Calculated properties

LDA gives the (110) surface of rock-salt ZrN (space group Fm-3m) (8.1 Å film) a theoretical band-gap energy of 0.0 eV. Experiment gives bulk ZrN (Fm-3m) a band gap of 0 eV (a metal, no gap).
PBEsol predicts that V_Ti^{0} (next to 6 N) in NbTi2CN2 (space group P3m1) (pure-element reservoirs, 24-atom supercell) has an energy of formation of 3.9 eV.
r2SCAN+rVV10 gives V_Pb^{0} in galena (lead(II) sulfide) (space group Fm-3m) (Pb-rich case, periodic cell with 32 atoms) (remark: doubtful: it includes the strain energy of another functional's geometry) an energy of formation of 2.7 eV.
HSE06+D3(BJ) gives a sheet of 4H-SnS2 (space group P63mc) (2 layers) an E_vac − E_CBM of 5.0 eV. As measured, SnS2 (P-3m1) has an electron affinity of 4.16 eV (single crystal, 300 K, slight surface contamination, possible band bending, XPS and IPES).
PBE predicts that the (11-20) surface of ordered AlP0.5As0.25Sb0.25 (space group R3m) (4.1 Å thick film) has a mean NN distance of 2.383 Å, a film thickness measured between the outermost atomic centers of 3.118 Å and a min. internuclear distance of 2.301 Å.
PBE gives Sr_i^{0} in distrontium cuprate (space group Immm) (pure-element reservoirs, 30-atom supercell) an energy of formation of 2.7 eV.
r2SCAN gives S_P in lanthanum nickel phosphide LaNi2P2 (space group I4/mmm) (x_S = 5.56%) an a-axis length of 3.939 Å, a length of lattice vector c of 10.16 Å, an average bond length at the dopant site (5 nearest neighbors) of 2.494 Å and a relative change in mean atomic volume of 2.132 %.
PBE predicts that HgMg5STe3Se2 (space group Cm) has a theoretical band-gap energy of 1.4 eV.